Formula & Symmetry & System & Theory & Remark & Result & experiment \\
\hline
Ga$_2$Al$_2$N$_3$P & R3m & (0001) biaxial strain, ε = +1% & GGA-PBEsol & - & mean atomic volume 12.9 Å³ per atom & - \\
Zr$_2$GeC MAX phase & P6$_3$/mmc & +2.25% biaxial strain parallel to (0001), zero out-of-plane strain & r2SCAN meta-GGA & - & calculated band gap 0.00 eV & - \\
IrIn$_6$O$_{12}$ & R$\bar{3}$ & -0.5% [0001] uniaxial strain & GGA-PBEsol & - & mean atomic volume 12.3 Å³ per atom & - \\
V$_2$MoO$_8$ & Cmm2 & (010) biaxial strain, ε = +2% & r2SCAN meta-GGA & - & mean atomic volume 13.4 Å³ per atom & unstrained V2MoO8 (Cmm2): volume = 13.18 Å³/atom (diffraction) \\
Fe$_6$AlGaB & P$\bar{6}$ & spin polarisation off & r2SCAN meta-GGA & - & mean atomic volume 10.5 Å³ per atom & - \\
Li$_2$TlGaSe$_4$ & Ama2 & - & DFT-LDA & doubtful: it includes the strain energy of another functional's geometry & relative energy E$_{rel}$ (reference: I$\bar{4}$ ordering) 30.13 meV atom⁻¹ & - \\
CuGaSi$_2$O$_6$ & R3 & (0001) biaxial strain, ε = +1% & HSE06 hybrid DFT & - & unit cell dimension a 4.792 angstrom; lattice parameter c 13.57 angstrom; ρ$_{calc}$ 5.268 g/cm³; average nearest-neighbor distance ⟨d$_{NN}$⟩ 1.815 angstrom; shortest center-to-vertex distance in the Ga coordination polyhedron 1.942 angstrom; maximum distance from Ga to its first-shell neighbors 2.148 angstrom & - \\
PbS & Amm2 & +0.5% biaxial strain in the (001) plane & r2SCAN meta-GGA & - & E$_{strain}$ 0.103 meV atom⁻¹; average in-plane normal stress (+ tensile, − compressive) 0.128 GPa & - \\
monoclinic CBr4 & C2/c & at 2 GPa & PET-OMAD-S+D3(BJ) (machine-learned potential) & - & lowest q = 0 optical phonon frequency ν$_{opt}$ (minus sign if imaginary) 14.89 cm^-1 & - \\
SrSe$_2$ & C2/c & fixed CaSe$_2$ cell & GGA-PBEsol & - & average nearest-neighbor distance ⟨d$_{NN}$⟩ 2.627 angstrom; avg. NN distance at the Sr site (8 neighbors) 3.022 angstrom & - \\
BaSn2Te3 & P-3m1 & P-3m1 order with 17% unlike pairs & WC & doubtful: it includes the strain energy of another functional's geometry & E$_f$ -0.74 eV/atom & - \\
GeSc$_4$Se$_7$ & P$\bar{3}$m1 & - & r2SCAN+rVV10 & - & average electron effective mass 0.90 m₀ & - \\
YbAg$_2$ & Fd$\bar{3}$m & - & GGA-PBEsol & without LO-TO splitting & highest phonon wavenumber at q = 0 (without LO–TO splitting) 225 cm^-1 & - \\
Au$_3$Ni$_4$ & C2/m & - & DFT-LDA & doubtful: it includes the strain energy of another functional's geometry & E$_f$ 0.17 eV/atom & - \\
Nb2TaMoSe8 & Pmm2 & - & rev-vdW-DF2 & - & electronic density of states near the Fermi level (within about 0.4 eV) 0.661 states/eV per atom & - \\
C$_5$FeS$_5$ & C2/c & - & HSE06 hybrid DFT & - & calculated band gap 2.77 eV & - \\
ZrTaPt$_8$ & Cmmm & - & HSE06 hybrid DFT & doubtful: the k-mesh, or the interpolation on it, may be too coarse & electronic density of states near the Fermi level (within about 0.2 eV) 0.758 states/eV per atom & - \\
FeNi$_9$Li$_2$ & P4/mmm & - & GGA-PBEsol & - & calculated band gap 0.00 eV & - \\
Lu6AsS4 & Cmcm & - & GGA-PBEsol & - & ρ$_{calc}$ 9.508 g/cm³; average nearest-neighbor distance ⟨d$_{NN}$⟩ 2.627 angstrom; unit cell dimension a 3.736 angstrom; unit-cell parameter b 12.26 angstrom; lattice parameter c 19.11 angstrom; first-shell ⟨d⟩ at the Lu site 2.682 angstrom & - \\
Cd$_3$ZnS$_3$Se & R3m & - & GGA-PBEsol & - & electronic density of states near the Fermi level (within about 0.2 eV) 0.129 states/eV per atom & - \\
calcium ferrite-type CaAl2O4 & Pnma & at 12 GPa & r2SCAN meta-GGA & - & mean atomic volume 8.9 Å³ per atom & CaAl2O4 (P21/c) at ambient pressure: volume = 12.73 Å³/atom (diffraction) \\
Ca$_6$Zn$_2$N & Fm$\bar{3}$m & - & r2SCAN meta-GGA & doubtful & electronic density of states near the Fermi level (within about 0.2 eV) 0.754 states/eV per atom & - \\
C$_5$H$_4$N$_2$O$_2$ & P2$_1$/m & - & HSE06+D3(BJ) & doubtful & hole effective mass (harmonic mean over directions) 6.801 m₀ & - \\
Sr$_2$ZrTaO$_6$ & Fm$\bar{3}$m & - & r2SCAN meta-GGA & - & mean atomic volume 13.7 Å³ per atom & - \\
C$_6$H$_{14}$P$_4$O$_4$Te$_2$ & P$\bar{1}$ & (001) biaxial strain, ε = +1.2% & PET-MAD-S 1.6+D3(BJ) (machine-learned potential) & - & mean atomic volume 13.8 Å³ per atom & - \\
BaSrTa2O6 & P4/mmm & - & MACE-MPA-0 (machine-learned potential) & without LO-TO splitting & highest phonon wavenumber at q = 0 (without LO–TO splitting) 568 cm^-1 & - \\
Ti$_6$CoPt & I4/mmm & (001) biaxial strain, ε = +2% & GGA-PBEsol & doubtful: the average over energy may be far from the value at the Fermi level itself, and can even change the other way & electronic density of states near the Fermi level (within about 0.2 eV) 1.278 states/eV per atom & - \\
Mg$_4$HgSe$_5$ & I4/mmm & - & PET-OMat-S (machine-learned potential) & - & mean atomic volume 21.9 Å³ per atom & - \\
dicadmium stannate (Cd$_2$SnO$_4$) & Fddd & - & r2SCAN+D3(BJ) & - & E$_f$ -1.40 eV/atom & - \\
silver tetracyanoborate (AgBC$_4$N$_4$) & P$\bar{4}$3m & (001) biaxial strain, ε = -1.6% & GAM & - & absorption edge at α = 10 μm⁻¹ 4.708 eV; R(589 nm) 6.297 %; index of refraction n for 589 nm light 1.670; extinction coefficient k at 589 nm 0.000; index of refraction n for 193 nm light 2.009; extinction coefficient k at 193 nm 0.015 & - \\
HgCd$_6$Te$_7$ & I$\bar{4}$m2 & - & GGA-PBEsol & - & mean atomic volume 34.3 Å³ per atom & - \\
Zn$_2$Cd$_6$S$_7$Se & P3m1 & - & GLLB-SC & - & hole effective mass (harmonic mean over directions) 0.530 m₀ & - \\